Within DFT (r2SCAN), Rb2PbF6 (P31c) is found to have an ε_∞ of 2.19, a wavenumber of the lowest optical phonon at the Γ point of 31 1/cm, a highest zone-centre vibrational frequency including the LO shift of 514 1/cm and a mean wavenumber of the polar vibrational modes of 91 1/cm.
Within DFT (r2SCAN), KAu2P (P4/nmm) is found to have an ε_∞ of 12.77.
rubidium beryllium borate fluoride (R32, no. 155) was studied in DFT (r2SCAN), where its ε_∞ equals 2.16, its wavenumber of the lowest optical phonon at the Γ point equals 76 1/cm and its highest zone-centre vibrational frequency including the LO shift equals 1398 1/cm.
Within DFT (r2SCAN), Ba3(AsO4)2 (R-3m) is found to have an ε_∞ of 3.29, a wavenumber of the lowest optical phonon at the Γ point of 50 1/cm and a highest zone-centre vibrational frequency including the LO shift of 890 1/cm.
Within DFT (r2SCAN), LiSrSb (Pnma) is found to have an ε_∞ of 8.54.
Within DFT (r2SCAN), Bi2Se5Sn2 (C2/m, no. 12) is found to have an ε_∞ of 20.36.
Measurements on SrClF (P4/nmm) find an electronic permittivity of 2.645 (along c). matlockite-type strontium chloride fluoride (P4/nmm, no. 129) was studied in DFT (r2SCAN), where its ε_∞ equals 2.76, its wavenumber of the lowest optical phonon at the Γ point equals 107 1/cm, its highest zone-centre vibrational frequency including the LO shift equals 376 1/cm and its mean wavenumber of the polar vibrational modes equals 154 1/cm.
Within DFT (r2SCAN), rubidium aluminate (Fd-3m, no. 227) is found to have an ε_∞ of 2.66, a wavenumber of the lowest optical phonon at the Γ point of -132 1/cm and a highest zone-centre vibrational frequency including the LO shift of 995 1/cm.
Within DFT (PBEsol), IrLiO8S2 (C2/m, no. 12) is found to have an ε_∞ of 3.52, a wavenumber of the lowest optical phonon at the Γ point of 80 1/cm, a highest zone-centre vibrational frequency including the LO shift of 1299 1/cm, a zero-frequency birefringence of 1.49 and a lowest polar transverse optical phonon frequency ω_TO of 96 1/cm.
Within DFT (r2SCAN), fergusonite yttrium orthoniobate (C2/c, no. 15) is found to have an ε_∞ of 4.47, a wavenumber of the lowest optical phonon at the Γ point of 131 1/cm and a highest zone-centre vibrational frequency including the LO shift of 844 1/cm.
Within DFT (r2SCAN), CaPbPoTe (P4/mmm, no. 123) is found to have an ε_∞ of 16.76.
barium tetrafluoroborate (I4/m, no. 87) was studied in DFT (r2SCAN), where its ε_∞ equals 1.70.
Experiment gives HfSSe (CdI2 type, P-3m1) an electronic permittivity of 9.8 (in the basal plane, 298 K, infrared reflectance). Within DFT (r2SCAN), HfSSe (P3m1, no. 156) is found to have an ε_∞ of 8.63.
Within DFT (r2SCAN), CsBr2F (P4/mmm) is found to have an ε_∞ of 3.32, a wavenumber of the lowest optical phonon at the Γ point of -65 1/cm and a highest zone-centre vibrational frequency including the LO shift of 289 1/cm.
BiScN2 (R-3m) was studied in DFT (r2SCAN), where its ε_∞ equals 12.14.
LiSbSe2 (Fd-3m) was studied in DFT (r2SCAN), where its ε_∞ equals 12.21, its wavenumber of the lowest optical phonon at the Γ point equals -18 1/cm and its highest zone-centre vibrational frequency including the LO shift equals 265 1/cm.
Within DFT (r2SCAN), double perovskite Sr2AlTaO6 (Fm-3m) is found to have an ε_∞ of 4.02, a wavenumber of the lowest optical phonon at the Γ point of 47 1/cm, a highest zone-centre vibrational frequency including the LO shift of 868 1/cm and a mean wavenumber of the polar vibrational modes of 198 1/cm.
AgAs2NaTe4 (R-3m, no. 166) was studied in DFT (r2SCAN), where its ε_∞ equals 25.58.
ZrTi2S6 (P-31m) was studied in DFT (r2SCAN), where its ε_∞ equals 11.27, its wavenumber of the lowest optical phonon at the Γ point equals 64 1/cm, its highest zone-centre vibrational frequency including the LO shift equals 377 1/cm and its mean wavenumber of the polar vibrational modes equals 119 1/cm.
Experiment gives MoO3 (Pnma) an electronic permittivity of 5.7. orthorhombic molybdic anhydride was studied in DFT (r2SCAN), where its ε_∞ equals 5.06.
Within DFT (r2SCAN), BiF6NaTl2 (Fm-3m, no. 225) is found to have an ε_∞ of 2.95, a wavenumber of the lowest optical phonon at the Γ point of -82 1/cm and a highest zone-centre vibrational frequency including the LO shift of 480 1/cm.
MgBeBr4 (C2/m) was studied in DFT (r2SCAN), where its ε_∞ equals 3.20.
As measured, KNbO3 (Amm2) has an electronic permittivity of 4.69. potassium metaniobate (Pnma, no. 62) was studied in DFT (PBEsol), where its ε_∞ equals 5.68, its wavenumber of the lowest optical phonon at the Γ point equals 99 1/cm, its highest zone-centre vibrational frequency including the LO shift equals 887 1/cm, its spectral width with ε′ < 0 between 30 and 330 cm⁻¹ equals 131 1/cm and its lowest polar transverse optical phonon frequency ω_TO equals 152 1/cm.
Within DFT (r2SCAN), Br7ClZn2 (C2/c, no. 15) is found to have an ε_∞ of 4.42.